Calculated properties

According to DFT-LDA, H2CdTiO4 (Pm) has a hole mass (harmonic mean over directions) of 1.003 m_e.

According to GW (G₀W₀@PBE), Mo1 Se1 Te1 (P6₃mc) (+0.5% biaxial strain in the (0001) plane) has a theoretical smallest direct gap of 1.588 eV.

According to LDA+U, YPtBi (F-43m) has a volume of 24.0 Å³ per atom.

According to GGA-PBEsol, fluorite-type LuH2 (Fm-3m) (+1% biaxial strain in the (111) plane, other dimensions held) (remark: without LO-TO splitting) has a highest zone-center phonon frequency of 1189 cm⁻¹. In the lab, unstrained LuH2 (Fm-3m) shows a highest zone-centre phonon of 1200 cm⁻¹ (powder, Raman spectroscopy).

At the GGA-PBEsol level, S1 Zn1 (P6₃mc) (+1.6% biaxial strain in the (11-20) plane, other dimensions held) shows a mean distance to the nearest neighbour of 2.341 Å, a shortest distance from Zn to its first shell of neighbours of 2.340 Å and a longest distance from Zn to its first shell of neighbours of 2.353 Å.

According to GGA-PBE, As2 B1 In1 (P4̄m2) has an elastic constant C44 of 50.96 GPa, a Poisson's ratio (Hill average) of 0.264, a Vickers hardness (empirical estimate) of 6.247 GPa, a longitudinal speed of sound in a polycrystal of 4.853 km/s, a transverse speed of sound in a polycrystal of 2.748 km/s and an elastic Debye temperature of 330.4 K.

According to GGA-PBE, B1 NaBr (+1.2% biaxial strain in the (001) plane) has a static dielectric constant of 7.3. When unstrained NaBr (Fm-3m) is measured, the static permittivity is 5.99 (at 2 MHz).

At the GGA-PBEsol level, ordered Sn₀.₅Si₀.₅C (R3m) shows a lowest optical phonon at the zone centre (negative if imaginary) of 167.3 cm⁻¹.

According to MACE-MPA-0 (machine-learned potential), α-Ga₄GeO₈ (C2/m) (+2% biaxial strain in the (010) plane) has an energy relative to the unstrained cell of 7.105 meV/atom and a mean in-plane stress, positive in tension of 4.929 GPa.

At the Tersoff (force field) level, ordered Si₀.₁₂₅Ge₀.₈₇₅ (Pmm2) (+1% biaxial strain in the (100) plane) shows a volume of 22.6 Å³ per atom.

At the GGA-PBEsol level, Ge3 Se2 Te1 (Immm) shows a formation energy of -0.17 eV per atom.

According to PET-OMat-S (machine-learned potential), a two-dimensional crystal of Se2 W1 (+2% biaxial strain in its plane) has a lowest optical phonon at the zone centre (negative if imaginary) of 165.1 cm⁻¹.

According to GGA-PBE, SnSrHf2O6 (Amm2) (remark: without LO-TO splitting) has a highest zone-center phonon frequency of 739 cm⁻¹.

According to GGA-PBEsol, ordered Sn₀.₇₅Si₀.₂₅O₂ (R3̄) has a hole mass (harmonic mean over directions) of 2.861 m_e.

According to PW91, arsenopyrite (FeAsS) has a theoretical band gap of 0.77 eV. Measurements on it find a band gap of 0.78 eV.

According to PBE+D3(BJ), Hf1 Pt1 Se2 Te2 (Pm) (-1.5% biaxial strain in the (100) plane) has a volume of 24.1 Å³ per atom.